Simulation summary

## NiSe, thin (0001)-oriented layer, ≈8 Å thick, Se → Te substitution at the outermost Se sites
PBEsol results
work function Φ: 4.09 eV

## LaYGe3 in Cmcm, (001) face, 6.0-Å-thick slab
r2SCAN results
work function Φ: 3.55 eV

## Zr2Pt2Ga in C2/c, (010) face, 5.6-Å-thick slab
HSE12 results
work function Φ: 3.79 eV

## RhPt3 in R-3m, (11-20) face, 5.5-Å-thick slab
r2SCAN results
work function Φ: 5.32 eV

## MoNi2 in Cmcm, (001) surface, 4.2 Å film
PBEsol results
work function Φ: 4.91 eV

## ordered LaGa0.5Al2.5 in Amm2, (010) face, 13.2-Å-thick slab
N12 results
work function Φ: 3.21 eV

## K2MgCoH6 in P-3m1, (11-20) face, 5.7-Å-thick slab
PBEsol results
work function Φ: 2.46 eV

## PdAuAl4 in P4/mmm, (101) face, 3.4-Å-thick slab
r2SCAN+D3(BJ)-ATM+SOC results
remark: doubtful
work function Φ: 4.28 eV

## Ir2Zn2B in P4/mbm, (100) face, 8.5-Å-thick slab
LDA results
work function Φ: 4.24 eV

## Ti2MoAl, thin (110)-oriented layer, with a thickness of about 14 Å
HSEsol results
work function Φ: 4.69 eV

## Mg3Y3Au2Ga in P-62m, (10-10) face, 19.7-Å-thick slab
MS-PBEl results
work function Φ: 3.20 eV

## IrPt8 in I4/mmm, (001) face, 7.8-Å-thick slab
PBEsol results
work function Φ: 5.75 eV

## Co in P6/mmm, (0001) face, 6.4-Å-thick slab
LDA results
work function Φ: 5.21 eV
measured: Co (hcp, P63/mmc): work function = 5.1 eV ((0001) face, 300 K, photoemission)

## FeZn2 in I4/mmm, (110) face, 5.5-Å-thick slab
LDA results
work function Φ: 3.79 eV

## ScZrSnC in P63mc, (10-10) surface, 11.6 Å film
r2SCAN+SOC results
work function Φ: 3.32 eV

## MgCu2 in P6_3/mmc, (10-10) face, 4.3-Å-thick slab
r2SCAN results
work function Φ: 3.74 eV

## La6CSb2 in Fm-3m, (111) face, 17.3-Å-thick slab
r2SCAN-L results
work function Φ: 2.83 eV

## ScZr2In3 in Cmmm, (100) face, 8.8-Å-thick slab
HSE12+SOC results
work function Φ: 3.93 eV

## HfTiNbSn in P4mm, (110) face, 4.9-Å-thick slab
r2SCAN+SOC results
work function Φ: 4.55 eV

## TaIrZn2 in F-43m, (110) face, 13.1-Å-thick slab
r2SCAN results
remark: doubtful: the cells may differ in a second way, such as a distortion that only some of them made, so their differences needn't come from the stated change
work function Φ: 4.76 eV

## V4Fe4Ir5 in I4/m, (100) face, 9.4-Å-thick slab
r2SCAN results
remark: doubtful
work function Φ: 4.21 eV

## FeCoNi3 in R3m, (11-20) face, 7.4-Å-thick slab
r2SCAN results
work function Φ: 4.21 eV

## Cr3CN in Cmcm, (110) surface, 10.5 Å film
r2SCAN results
work function Φ: 4.15 eV

## La3Co2Ga3 in C2/m, (010) surface, 6.5 Å film
HSE06 results
work function Φ: 3.27 eV